Calculated properties

We ran DFT (PBEsol) on zircon LuVO₄ (ε_[110] = +2%, uniaxial) and found that its calculated band gap Eg is 2.92 eV. In experiments on LuVO4 (I41/amd), the optical gap is 3.76 eV (at an unstated temperature, by optical absorption, on a single crystal).

We ran LAK on HfSe (P-6m2) (on the lattice of TiSe) and found that its calculated band gap Eg is 0.00 eV.

When NaK₃TiS₄ (P4̄3m, no. 215) is calculated with GW (G0W0 from HSE06), the calculated band gap Eg is 4.00 eV.

We ran HISS+SOC on Rb₂InBiI₆ (R3̄, no. 148) (remark: doubtful: the gap is so narrow that the bands may be crossed or inverted) and found that its calculated band gap Eg is 0.12 eV.

We ran r2SCAN+D3(BJ)-ATM on In4Al4P3As5 (Cm) and found that its calculated band gap Eg is 1.44 eV.

We ran HSE06 hybrid DFT on KClF₆ (R3̄, no. 148) (+2.25% strain along [112̄0], no Poisson relaxation) and found that its calculated band gap Eg is 4.41 eV.

When SrMgRh₂N₂ (P4/mmm, no. 123) is calculated with HSE06 hybrid DFT, the calculated band gap Eg is 0.00 eV.

When Ru4GeSi (P4/mmm) is calculated with HSE06 hybrid DFT, the calculated band gap Eg is 0.00 eV.

We ran WC on FeCo3Al2 (P4/mmm) and found that its calculated band gap Eg is 0.00 eV.

We ran r2SCAN+SOC on Ta2Ru2IrCo3 (C2/m) and found that its calculated band gap Eg is 0.00 eV.

When B₄PAsSb₂ (R3m, no. 160) is calculated with optB88-vdW, the calculated band gap Eg is 0.68 eV.

We ran r2SCAN+SOC on Ni4N (Pm-3m) and found that its calculated band gap Eg is 0.00 eV.

When zinc-blende CdS (F4̄3m, no. 216) is calculated with evGW@r2SCAN, the calculated band gap Eg is 2.49 eV. When CdS (F-43m) is measured, the band gap is 2.42 eV (sphalerite, 298 K).

We ran HSE06 hybrid DFT on Hf2SnAs3 (P-4m2) and found that its calculated band gap Eg is 0.00 eV.

We ran GW (G0W0 from r2SCAN) on Cd4Mg2Se5Te (P3m1) (at 0.5 GPa) and found that its calculated band gap Eg is 1.36 eV.

We ran r2SCAN+SOC on Sc₃Hf₂ZrIr₆ (C2/m, no. 12) and found that its calculated band gap Eg is 0.00 eV.

When AuCu (C2/m, no. 12) is calculated with HSE06 hybrid DFT, the calculated band gap Eg is 0.00 eV.

We ran DFT-LDA on Ca₃Ga₂O₆ (I4/mmm, no. 139) (at 3 GPa) and found that its calculated band gap Eg is 1.73 eV.

When In2Al2PSb3 (R3m) is calculated with HSE06 hybrid DFT, the calculated band gap Eg is 0.00 eV.

When ZrSi₂C₃ (P3m1, no. 156) is calculated with HSE06 hybrid DFT, the calculated band gap Eg is 1.38 eV.

When NaCuHgSnSSe3 (P1) is calculated with HSE06 hybrid DFT, the calculated band gap Eg is 0.88 eV.

When Hf₃S₂Se₂Te₂ (P3m1, no. 156) is calculated with rev-vdW-DF2, the calculated band gap Eg is 0.00 eV.

We ran M11-L on Cu₂CrS₄ (I4̄2m, no. 121) and found that its calculated band gap Eg is 0.54 eV.

We ran mBJ on CaAgSeCl (R3̄m, no. 166) (+3% (0001) biaxial strain, out-of-plane dimension fixed) and found that its calculated band gap Eg is 2.80 eV.

We ran WC on Ga₆NP₄As (R3, no. 146) and found that its calculated band gap Eg is 0.32 eV.

When AlSiP (P3m1, no. 156) is calculated with GLLB-SC, the calculated band gap Eg is 1.81 eV.

We ran TPSSh on HgZn₃Se₂Te₂ (P3m1, no. 156) (ε_[112̄0] = +3%, uniaxial) and found that its calculated band gap Eg is 0.39 eV.

We ran DFT (PBEsol) on Au₈MnCu₃ (C2/m, no. 12) and found that its calculated band gap Eg is 0.00 eV.

We ran QSGW on Be₄SO₇ (F4̄3m, no. 216) and found that its calculated band gap Eg is 4.54 eV.

We ran LDA (VWN) on Y3InO (Pm-3m) (on the lattice of Y3AlO) and found that its calculated band gap Eg is 0.00 eV.

When LuNi2B2C (I4/mmm) (+1.5% uniaxial strain along [001]) is calculated with DFT-LDA, the calculated band gap Eg is 0.00 eV. As measured, unstrained LuNi2B2C (I4/mmm) has a band gap of 0 eV (a metal, no gap).

When wurtzite CdSe (P63mc) is calculated with GW (G0W0 from PBEsol), the calculated band gap Eg is 1.23 eV. Experimentally, CdSe (P63mc) has a band gap of 1.7 eV (300 K).